Calculated properties

At the r2SCAN+rVV10 level, the Ca-La-Ni compound Ca2LaNi5 (P-3m1, no. 164) shows an enthalpy of formation of -0.12 eV/atom.
According to r²SCAN, Pd5PbAs (P4/mmm) has an enthalpy of formation of -0.37 eV/atom.
According to r²SCAN, TiPbB (titanium lead boride) (Cmmm, no. 65) has an enthalpy of formation of -0.48 eV/atom.
At the r²SCAN level, HfTi2O6 (hafnium titanium oxide) (C2/m, no. 12) shows an enthalpy of formation of -3.44 eV/atom.
According to optB86b-vdW, TlIn4O5(OH)Cl4 (Cmc2_1, no. 36) has an enthalpy of formation of -1.38 eV/atom.
As measured, FeAsO4 (P21/c) has a formation enthalpy of -899 kJ/mol, or -1.553 eV/atom (298.15 K, calorimetry). At the r2SCAN+U level, FeAsO4 (Cmcm, no. 63) shows an enthalpy of formation of -1.54 eV/atom.
According to r2SCAN+rVV10, TaSb (tantalum antimonide) (Fm-3m, no. 225) (without spin polarization) has an enthalpy of formation of 0.60 eV/atom.
At the r2SCANh level, SrCu16Be7SnSi7Te32 (P-42m, no. 111) shows an enthalpy of formation of -0.27 eV/atom.
According to HSE06+D3, HgZnGeS4 (I-4, no. 82) has an enthalpy of formation of -0.52 eV/atom.
According to r²SCAN, HfGe2O6 (P4_2/mnm, no. 136) has an enthalpy of formation of -2.39 eV/atom.
According to rev-vdW-DF2, Ge3As2Te6 (P63mc) has an enthalpy of formation of -0.05 eV/atom.
Experiment gives Cu3Si (phase not stated) a formation enthalpy of -13.6 kJ/mol. At the r²SCAN level, Cu3Si (copper silicide) (Pmmn, no. 59) shows an enthalpy of formation of -0.06 eV/atom.
At the r²SCAN level, Li3EuNb20O31N (P1) shows an enthalpy of formation of -2.46 eV/atom.
According to r2SCAN+U, Mg4Mo2O9 (magnesium molybdenum oxide) (P-3c1, no. 165) (without spin polarization) has an enthalpy of formation of -2.50 eV/atom.
According to r²SCAN, ZrTcN3 (zirconium technetium nitride) (Cmcm, no. 63) has an enthalpy of formation of -0.76 eV/atom.
According to r2SCAN+rVV10, MgBe3Te2Se2 (Pmn21) has an enthalpy of formation of -0.79 eV/atom.
According to r2SCAN+rVV10, NaSc2Ta2N5 (sodium scandium tantalum nitride) (R-3m, no. 166) has an enthalpy of formation of -1.64 eV/atom.
At the r²SCAN level, Ca5Ge2Se2S5 (P2_1/m, no. 11) shows an enthalpy of formation of -1.79 eV/atom.
At the r²SCAN level, the Ti-Ni-Cd compound TiNi4Cd (F-43m, no. 216) shows an enthalpy of formation of -0.23 eV/atom.
According to r²SCAN, Si5O4Se6 (P4_2/m, no. 84) has an enthalpy of formation of -1.46 eV/atom.
According to r²SCAN, Tl2HfF6 (thallium hafnium fluoride) (C2/m, no. 12) has an enthalpy of formation of -3.15 eV/atom.
According to r2SCAN+rVV10, Mg2SiTe4 (I-4, no. 82) has an enthalpy of formation of -0.58 eV/atom.
According to DFT-LDA, the La-Ru-Pt-In compound La3RuPt2In3 (P-62m, no. 189) has an enthalpy of formation of -0.78 eV/atom.
According to r²SCAN, CaGe (calcium germanide) (Cmcm, no. 63) has an enthalpy of formation of -0.76 eV/atom.